Q: What does PET-OMAD-S (machine-learned potential) give for AgMgZn [Cmcm]?
A: The formation energy is 0.0 eV per atom.

Task: estimate the GGA-PBE result for the (101) face of tetrataenite (FeNi) (12.3 Å thick film).
Answer: net magnetic moment μ 1.7 μ_B/atom

Task: estimate the GGA-PBEsol result for a Zn dopant on an In site (site 2 of 3) in Al<sub>2</sub>AsIn<sub>3</sub>P<sub>4</sub> [Cm] (1 out of 9).
Answer: theoretical largest spacing between adjacent energy levels near the Fermi level 1.171 eV and theoretical E<sub>LUMO</sub> − E<sub>HOMO</sub> 0.000 eV

Task: estimate the r²SCAN result for a Ge dopant on an As site in AsCNb<sub>2</sub> MAX phase [P6<sub>3</sub>/mmc] (1 out of 8).
Answer: a 3.337 Å, lattice parameter c 11.91 Å, doped-site bond distance d<sub>avg</sub>, averaged over the 6 nearest neighbours 2.676 Å and lattice volume change on a per-atom basis -0.098 %

Q: What does vdW-DF-cx give for SnBiSbTe4 [R3m]?
A: The theoretical band-gap energy is 0.3 eV.

Q: What does GGA-PBE give for NbPt2 [Immm]?
A: The volume per atom is 16 Å³ per atom.
When it is measured, the volume is 15.60 Å³/atom (diffraction).

Q: What does GGA-PBEsol give for a (100) surface slab of SiTi (slab thickness of about 11 Å)?
A: The a is 3.787 Å, the cell length b is 4.135 Å, the nearest-neighbor distance averaged over all atoms is 2.606 Å and the thickness between the outermost atoms is 9.072 Å.

Task: estimate the GGA-PBE result for a CaNi<sub>2</sub>Si<sub>2</sub>(100) slab [I4/mmm] (8.0 Å thick film).
Answer: electron work function 4.1 eV

Task: estimate the GGA-PBEsol result for the (010) surface of BaAg2TiSe4 [I222] (3.7 Å film).
Answer: electron affinity χ 4.1 eV

Q: What does PET-OMat-S (machine-learned potential) give for Co<sub>2</sub>InZr<sub>2</sub> [P4/mbm]?
A: The formation energy is -0.4 eV per atom.

Task: estimate the GGA-PBEsol result for Sn substituting for Ga in Li3Ga2 [R-3m] (1 in 14).
Answer: substitution energy -0.1 eV

Task: estimate the HSEsol result for the (11-20) surface of Sc2InAlN4 [P3m1] (5.2 Å film).
Answer: theoretical band-gap energy 2.2 eV

Q: What does BLYP give for a two-dimensional crystal of InSSbTe<sub>2</sub> (remark: doubtful)?
A: The valence band maximum below the vacuum level is 5.9 eV.

Q: What does GGA-PBEsol give for an Al<sub>3</sub>NiRu<sub>2</sub>(010) slab [Cmmm] (18.5 Å thick film)?
A: The nearest-neighbor distance averaged over all atoms is 2.516 Å, the film thickness (nucleus to nucleus) is 16.50 Å and the closest atom–atom distance is 2.468 Å.

Q: What does AM05 give for a neutral Ga interstitial in beta-Ga2Se3 [Cc] (30-atom cell, Se-rich) (remark: doubtful: it includes the strain energy of another functional's geometry)?
A: The formation enthalpy is 3.2 eV.

Q: What does PBE+D2 give for GeMoSi [I4mm]?
A: The DOS near E<sub>F</sub> (about ±0.2 eV) is 0.122 states/eV per atom.

Task: estimate the LDA result for a sheet of MnBi2Te4 [R-3m] (2 layers).
Answer: largest atomic spin magnetic moment 4.210 Bohr magnetons

Task: estimate the GGA-PBEsol result for a sheet of PtSSe.
Answer: a 3.612 Å, cell length b 6.263 Å and thickness between the outermost atoms 2.611 Å

Task: estimate the LDA result for a Co<sub>2</sub>MnTi(110) slab [Fm-3m] (8.0 Å thick film).
Answer: nearest-neighbor distance averaged over all atoms 2.381 Å, film thickness (nucleus to nucleus) 6.236 Å and closest atom–atom distance 2.298 Å

Task: estimate the GGA-PBE result for a Ru dopant on a Co site in alpha′-CoFe (with 12.5% ruthenium).
Answer: a 2.864 Å, doped-site bond distance d<sub>avg</sub>, averaged over the 8 nearest neighbours 2.515 Å and lattice volume change on a per-atom basis 2.365 %

Task: estimate the r²SCAN result for the (11-20) surface of GaAlBi2 [P3m1] (6.7 Å film).
Answer: theoretical minimum direct energy gap 0.904 eV

Q: What does PBE+D3(BJ) give for BrInSb<sub>2</sub>Se<sub>4</sub> [C2/m]?
A: The volume per atom is 27 Å³ per atom.
Experiment gives it a volume of 27.35 Å³/atom (293 K, diffraction).

Task: estimate the r²SCAN result for a CaGeSi(11-20) slab [R3m] (5.8 Å thick film).
Answer: electron work function 3.6 eV

Q: What does optB88-vdW give for a neutral Si vacancy (8-fold site) in C49 TiSi2 [Cmcm] (30-atom cell)?
A: The DOS near E<sub>F</sub> (about ±0.4 eV) is 0.337 states/eV per atom.